Calculated properties

[r²SCAN] orthorhombic K₂Ni₂(PO₄)₃ in P2₁2₁2₁: bulk modulus K = 98 GPa
[r²SCAN] ScHf2B2 in P4/mbm: net magnetization = 0.00 Bohr magnetons per atom
[r²SCAN] Ag2TiWO6 in P-1, no spin: formation energy per atom = -1.95 eV atom⁻¹
[r²SCAN] calcite-type strontium carbonate: high-frequency dielectric constant ε_∞ (r2SCAN) = 2.51
[r²SCAN] hexagonal triuranium silicide in P6₃/mmc: formation energy per atom = -0.13 eV atom⁻¹; vs measured: U3Si (I4/mcm): formation enthalpy -100 kJ/mol (fluorine bomb calorimetry)
[r²SCAN] triclinic iron aluminum silicide Fe₂Al₂Si₃ in P1: formation energy per atom = -0.19 eV atom⁻¹
[r²SCAN] rhombohedral strontium platinum fluoride SrPtF₆ in R3̄m: bulk modulus K = 66 GPa
[r²SCAN+rVV10] orthorhombic tin monosulfide in Pnma: modulus of rigidity (G) = 22 GPa, Young's modulus of elasticity = 54 GPa; vs measured: shear modulus 14.5 GPa (ultrasonic pulse echo), Young's modulus 39.6 GPa (ultrasonic pulse echo)
[r²SCAN] hexagonal yttrium hafnium nitride YHf₃N₃ in P6/mmm: ρ = 9.51 g cm⁻³, signed distance to the hull of all other phases (positive above) = 300 meV atom⁻¹, cohesive energy = 6.78 eV atom⁻¹, electronic density of states at the Fermi level N(E_F) = 0.40 per eV per atom
[r²SCAN] BaY2WTe6 in P-1: average volume per atom = 36.5 Å³ per atom
[HSE] rhombohedral chromium selenide Cr₃Se₄ in R3̄: calculated E_g = 1.38 eV
[HSE] orthorhombic Fe₂GeO₅ in Ima2: calculated lowest direct bandgap = 4.08 eV, ρ = 3.50 g cm⁻³, signed distance to the hull of all other phases (positive above) = 75 meV atom⁻¹
[r²SCAN] Cu4IrO4 in Fmmm: formation energy per atom = -0.63 eV atom⁻¹
[r²SCAN+rVV10] monoclinic ruthenium phosphide Ru₃P₄ in C2/m: formation energy per atom = -0.60 eV atom⁻¹
[r²SCAN+rVV10] orthorhombic calcium iridium oxide Ca₃IrO₅ in Pnnm: formation energy per atom = -2.50 eV atom⁻¹
[r²SCAN] inverse spinel magnesium indium sulfide in Imma: formation energy per atom = -1.04 eV atom⁻¹
[r²SCAN+rVV10] Mg3WP4 in P-1: ρ = 4.29 g cm⁻³, signed distance to the hull of all other phases (positive above) = 126 meV atom⁻¹, cohesive energy = 4.04 eV atom⁻¹
[r²SCAN+rVV10] monoclinic CaC₂As₂ in Pm: formation energy per atom = -0.49 eV atom⁻¹
[a search for other structures (r²SCAN, from learned potentials' guesses)] orthorhombic Zn₃Fe₂SiS₈ in Aem2: ΔE from this crystal to the lowest-energy alternative found by structure search = 4 meV atom⁻¹
[r²SCAN+rVV10] trigonal ScSb₃Te₆ in P3̄m1: average volume per atom = 31.3 Å³ per atom
[HSE] orthorhombic silver tungstate in Pnnm: average volume per atom = 14.3 Å³ per atom
[r²SCAN] rhombohedral molybdenum iron aluminum silicide MoFe₃Al₆Si₂ in R3̄m: net magnetization = 0.00 Bohr magnetons per atom
[r²SCAN+rVV10] orthorhombic potassium praseodymium chloride K₂PrCl₅ in Pnma (remark: 4f levels left out): calculated E_g = 5.18 eV
[r²SCAN+rVV10] CaY2S4 in I-4m2: formation energy per atom = -2.26 eV atom⁻¹